LDA (VWN) run on cubic aluminum phosphide, (001)-plane biaxial strain: +3% finished: computed smallest direct gap = 2.633 eV; vs measured: unstrained AlP (zincblende, F-43m): smallest direct gap 3.63 eV (at zone centre, extrapolated to 0 K)
r2SCAN run on B2 IrAl in Pm-3m, -1.5% biaxial strain in the (001) plane, other dimensions held finished: density of states within about 0.2 eV of the Fermi level = 0.219 states/eV per atom, Drude plasma energy (mean over directions) = 4.369 eV, Drude plasma energy (in the basal plane) = 4.261 eV, Drude plasma energy (along c) = 4.577 eV, resistivity times mean free path, ρλ (mean over directions) = 24.47 10⁻¹⁶ Ω m², resistivity times mean free path, ρλ (in the basal plane) = 27.39 10⁻¹⁶ Ω m²
PET-OMAD-S (machine-learned potential) run on MoP in P-6m2, +1.6% uniaxial strain along [0001] finished: volume = 14.1 Å³/atom; vs measured: unstrained MoP (P-6m2): volume 14.35 Å³/atom (diffraction)
PBE+SOC run on WTaGe2Si2 in P4/mmm finished: density of states within about 0.2 eV of the Fermi level = 0.239 states/eV per atom